Calculated properties

Compound  Symmetry  Case  lab value  Functional  Result
rhombohedral NbLa6O12  R-3  -  -  DFT (r2SCAN)  net magnetic moment μ 0.05 Bohr magnetons per atom
trigonal ordered Mg1.5Cd0.5Au  P-3m1  -  -  DFT (r2SCAN)  shear modulus of elasticity 31 GPa; Young's modulus (Y) 83 GPa
orthorhombic MoBr2Cl  Pmmn  -  -  r²SCAN+U+rVV10  shear modulus of elasticity 5 GPa; Young's modulus (Y) 14 GPa
rhombohedral GdBrF2  R-3m  -  -  an estimate of Ce³⁺'s light (r²SCAN+U ΔSCF and a learned potential's force constants, scaled to measurement)  estimated Ce³⁺ 5d→4f emission energy 4.25 eV
Ni5Zn2Si  I4/mmm  (001) surface, no spin  -  DFT (r2SCAN)  surface energy per unit area 1.97 J m-2
(103) tetragonal CaB2C2 surface  I4/mcm  -  -  DFT (r2SCAN)  surface energy per unit area 1.50 J m-2
PrScO3  Pnma  -  volume = 13.01 Å³/atom (298 K, diffraction)  DFT (r2SCAN)  V/N 13.1 A^3/atom
tetragonal InZn2AgS4  I-42m  -  -  HSE06 with spin-orbit coupling  difference between the direct and fundamental band gaps (HSE06+SOC) 0.00 eV; HSE06 band gap reduction due to spin-orbit coupling 0.01 eV
orthorhombic W3Ti  Immm  -  -  DFT (r2SCAN)  V/N 15.8 A^3/atom
Ni2CrSe4  Imma  -  -  DFT (r2SCAN)  heat of formation -0.51 eV/atom
tetragonal In2SbTe  P4/mmm  -  -  r²SCAN+rVV10  bulk modulus B_0 55 GPa
monoclinic BiO2  C2/c  -  -  DFT (r2SCAN)  depth of the hole polaron level 0.67 eV; E_ST(h⁺) 0.17 eV
YIn2  I41/amd  -  -  DFT (r2SCAN)  crystal density 6.94 g/cm3; energy relative to the most stable decomposition products 26 meV atom⁻¹; cohesion energy 3.54 eV/atom; DOS at E_F 0.58 per eV per atom
(-221) triclinic Al4W11 surface  P-1  -  -  DFT (r2SCAN)  surface energy per unit area 2.80 J m-2
cubic VPb31Se32  Pm-3m  -  -  r²SCAN+rVV10  heat of formation -0.67 eV/atom
Cd2In2S5  R3m  -  -  r²SCAN+rVV10  heat of formation -0.71 eV/atom